{"formula": "MgPb3S3Se", "sg": "R3m", "xc": "TASK", "calculated electronic band gap [eV]": 1.24}
{"formula": "silver carbonate", "sg": "P2₁/m", "case": "+1% uniaxial strain along [001]", "experiment": "unstrained Ag2CO3 (monoclinic, P21/m): band gap = 2.36 eV (powder, UV-vis diffuse reflectance)", "xc": "evGW@r²SCAN", "calculated electronic band gap [eV]": 2.85}
{"formula": "Ba₃Ag₂Sb₄", "sg": "C2/m", "case": "+3% shear strain between [001] and [010]", "xc": "HISS+SOC", "calculated electronic band gap [eV]": 0.00}
{"formula": "1T-PtS2", "sg": "P-3m1", "experiment": "band gap = 0.95 eV", "xc": "r²SCAN", "calculated electronic band gap [eV]": 0.82}
{"formula": "CoNiSi₂", "sg": "P2₁", "xc": "GGA-PBEsol", "calculated electronic band gap [eV]": 0.00}
{"formula": "InAlB₂P₄", "sg": "P3m1", "case": "-3% biaxial strain in the (0001) plane", "xc": "HSE", "calculated electronic band gap [eV]": 0.00}
{"formula": "CaLuSeS", "sg": "P4mm", "xc": "HISS", "calculated electronic band gap [eV]": 0.00}
{"formula": "HfSnO4", "sg": "Cmmm", "xc": "DD-PBE0", "calculated electronic band gap [eV]": 4.62}
{"formula": "SbVO₄", "sg": "Cmc2₁", "case": "on the lattice of SbNbO4", "xc": "r²SCAN", "calculated electronic band gap [eV]": 2.13}
{"formula": "Cu₃Ag", "sg": "Pmm2", "xc": "r²SCAN", "calculated electronic band gap [eV]": 0.00}
{"formula": "HfCr₂TiN₂", "sg": "Pm", "xc": "HSE", "remark": "doubtful", "calculated electronic band gap [eV]": 0.00}
{"formula": "IrPdNi₄Ge₄Si₂", "sg": "I4mm", "case": "+0.8% biaxial strain in the (100) plane", "xc": "HSE", "calculated electronic band gap [eV]": 0.00}